DFT results

1. Ga₃Al₅N₈ (#6): r²SCAN lowest zone-center optical phonon frequency (negative if imaginary) 127.0 cm^-1, mean electronic dielectric constant ε∞ 4.615, orientationally averaged refractive index in the long-wavelength limit 2.148
2. SrTiO₂Se (#25), under 7.5 GPa: PET-OMat-S (machine-learned potential) lowest zone-center optical phonon frequency (negative if imaginary) -112.9 cm^-1
3. FeNiZnSn (#99): rSCAN (remark: doubtful: it includes the strain energy of another functional's geometry) heat of formation 0.1 eV/atom
4. Li₂CoMn₃O₈ (#160): PBEsol unit-cell edge length a 5.691 Å, unit cell dimension c 14.10 Å, density ρ 4.606 g/cm^3, mean distance to the closest neighbouring atom 1.885 Å, shortest Co–neighbor distance in the first coordination shell 1.874 Å, largest Co–ligand distance in the first coordination shell 1.945 Å
5. TiTaSi₂ (#187), +2.4% uniaxial deformation along [001]: PBE mean density of states in a window of roughly ±0.2 eV centred on EF 0.509 states/eV per atom, mean carrier speed at the Fermi energy 5.637 10⁵ m/s
6. SiO₂ (#15), -2.25% uniaxial deformation along [100]: HSE06@PBE calculated band gap Eg 7.7 eV [experiment: SiO2 (P3221): optical gap = 8.5 eV (the onset of absorption, not the exciton's peak, at 80 K, by optical absorption, on a single crystal)]
7. Ta₃Nb₄C₇ (#12): PBE mean density of states in a window of roughly ±0.4 eV centred on EF 0.339 states/eV per atom
8. Al₃As₃N₈ (#174), under 15 GPa: LDA unit-cell edge length a 7.801 Å, unit cell dimension c 2.949 Å, density ρ 4.463 g/cm^3, mean distance to the closest neighbouring atom 1.733 Å, mean distance between the arsenic site and the 4 closest atoms 1.770 Å
9. O3-LiMnO₂ (#166): revPBE (remark: not the ground state) magnetic moment per atom 1.0 μB/atom
10. Pd₄GeSi₃ (#6), under uniaxial strain of +2% in the [100] direction, other dimensions fixed: PBE mean distance to the closest neighbouring atom 2.484 Å, shortest Ge–neighbor distance in the first coordination shell 2.551 Å, largest Ge–ligand distance in the first coordination shell 2.892 Å
11. Ta₂WCN₂ (#6): MACE-MPA-0 (machine-learned potential) (remark: doubtful: it relaxed to a cell whose proportions differ from the given one's by over 8%) G_Hill 94.50 GPa, Young's modulus E in the Hill approximation 254.2 GPa
12. Sr₂HfTiO₆ (#38): PBEsol largest Sr–ligand distance in the first coordination shell 3.093 Å
13. SrN₂ (#139): PBEsol density ρ 4.322 g/cm^3, mean distance to the closest neighbouring atom 1.663 Å, unit-cell edge length a 3.777 Å, unit cell dimension c 6.228 Å, mean distance between the strontium site and the 10 closest atoms 2.692 Å [experiment: a = 3.805, c = 6.296 Å (298 K, powder X-ray diffraction)]
14. cubic PbHfO3 (Pm-3m): PBE+U electron band mass 0.27 m0
15. RhBi2 (P21/c): LDA mean density of states in a window of roughly ±0.4 eV centred on EF 0.361 states/eV per atom
16. GaAlO₃ (#155), +1% (0001) biaxial strain: HSE06@PBE calculated direct gap Eg,dir 5.699 eV [experiment: GaAlO3 (alloy, R-3c): band gap = 6.45 eV (film, XPS energy-loss onset)]